compound & space group & system & experiment & functional & result \\
\hline
tetragonal scheelite VBiO4 & - & - & a = 5.147, c = 11.722 Å (tetragonal scheelite type) & rVV10 & unit-cell edge length a 5.184 Å; c-axis lattice parameter 11.776 Å \\
FeNbSb & No. 216 & - & - & AM05 & m_spin(Nb) 0.00 μB; m_spin(Fe) 0.00 μB \\
α-Mo3Bi2O12 & - & - & volume 14.13 Å³/atom (296 K, diffraction) & r²SCANh & volume 14.1 A^3/atom \\
Hg3Cs2S4 & No. 72 & after r2SCAN+rVV10 structural relaxation & band gap 2.8 eV & r²SCAN0 & computed minimum direct band gap 3.83 eV \\